compound; space group; case; lab value; functional; remark; result
pre-perovskite PbTiO3; I4/m, #87; (001) biaxial strain, ε_∥ = +2.25%, ε_⊥ = 0; -; LAK; -; calculated lowest direct bandgap 2.756 eV
Al4As3Sb; Pmm2, #25; -; -; PBEsol+D3; doubtful; hole effective mass (harmonic mean over directions) 0.348 m0
Mg2GaAl3O8; Cm, #8; uniaxial strain ε = +1.5% along [010]; -; PBE0@PBE; -; calculated bandgap energy 5.80 eV
Cs4SnTeS3; Cm, #8; Cm-type order, 50% pairs of dissimilar atoms; -; LDA; doubtful: it includes the strain energy of another functional's geometry; energy difference ΔE with respect to the R3m ordered configuration -0.034 meV atom⁻¹
SiGe5N8; Pm; -0.75% uniaxial strain along [001]; -; PBEsol; without LO-TO splitting; top zone-centre optical mode 942 1/cm
Na2Cu2TeO6; C2/m, #12; -; -; PBEsol; doubtful; hole effective mass (harmonic mean over directions) 4.880 m0
MgMn6Sn6; P6/mmm, #191; -; ordered moment 2.32 μB (powder, for Mn, 2 K, neutron diffraction); LDA; -; "near-Fermi-level density of states (DOS, window half-width ≈ 0.4 eV) 0.717 states/eV per atom; spin polarization ratio near the Fermi energy -25.48 %; maximum local spin moment 2.259 μ_B"
Pt8Ge3Si5; Pm, #6; -; -; PBEsol; -; near-Fermi-level density of states (DOS, window half-width ≈ 0.4 eV) 0.254 states/eV per atom
NaPb; R-3m, #166; -; NaPb (I41/acd): formation enthalpy -45.9 kJ/mol (298 K); r2SCAN; -; formation energy -0.15 eV atom⁻¹
CaCu3Zn2; Cmmm, #65; ε_biax = -1% in the (010) plane; -; PET-MAD-S 1.6 (machine-learned potential); -; "ΔE vs. the undeformed cell 1.353 meV atom⁻¹; half-trace of the in-plane stress tensor (compression negative) -1.370 GPa"
HfWO5; Pmn21; -0.5% uniaxial strain along [100]; -; HSE06@PBE; -; calculated bandgap energy 2.48 eV
AlSe; -; sheet; -; HSE06@PBE; -; IP 5.52 eV
Fe2Co3Ni3; P4mm, #99; -; -; EAM (force field); -; bulk modulus 160 GPa
Ba3Ti2SnO9; Cmm2, #35; uniaxial strain ε = +1.2% along [010]; -; PBEsol; -; volume per atom 13.3 A^3/atom
W4SeTe7; Pm, #6; -; -; PBE0@PBE; -; calculated lowest direct bandgap 1.785 eV
LaBrCl2; Pm, #6; -; -; PBEsol; -; "shortest La–neighbor distance in the first coordination shell 2.905 Å; longest center-to-vertex distance in the La coordination polyhedron 3.104 Å"
Fe4Co; Fmmm, #69; -; -; PBE; -; "spin polarization ratio near the Fermi energy 2.10 %; maximum local spin moment 2.496 μ_B"
Pb5S3Se2; R-3m, #166; ε_biax = +4.5% in the (0001) plane; -; PET-OMAD-S (machine-learned potential); -; volume per atom 27.5 A^3/atom
Rh5PtB6; R32, #155; ε_biax = -0.5% in the (0001) plane; -; PBEsol; -; "ΔE vs. the undeformed cell 0.520 meV atom⁻¹; half-trace of the in-plane stress tensor (compression negative) -1.471 GPa"
NiAs-type CrSb; P63/mmc, #194; under 5 GPa pressure; CrSb (NiAs type, P63/mmc) at ambient pressure: ordered moment 2.8 μB (for Cr, neutron diffraction); PBE; -; "near-Fermi-level density of states (DOS, window half-width ≈ 0.2 eV) 0.570 states/eV per atom; spin polarization ratio near the Fermi energy 20.15 %; maximum local spin moment 2.338 μ_B"
W2MoGeSi5; Cm, #8; -; -; rev-vdW-DF2; doubtful: it includes the strain energy of another functional's geometry; formation energy -0.26 eV atom⁻¹
KNbH3; Pm-3m, #221; ε_biax = -2% in the (111) plane; -; PBE; -; lowest zone-centre optic mode frequency (negative when imaginary) 171.7 1/cm
Ta2O5; Pmmn, #59; uniaxial strain ε = -0.5% along [001]; unstrained Ta2O5 (α, tetragonal): density 8.53 g/cm³ (X-ray); PBE; -; "a-axis length 3.872 Å; b-axis lattice constant 13.14 Å; unit-cell parameter c 3.886 Å; calculated density 7.422 g cm⁻³; mean NN distance 1.934 Å; shortest Ta–neighbor distance in the first coordination shell 1.904 Å"
MnCoNi2; Pmmm, #47; uniaxial strain ε = -0.5% along [001]; -; PBEsol; -; "longest center-to-vertex distance in the Co coordination polyhedron 2.461 Å; average strain perpendicular to the loading direction 0.124 %"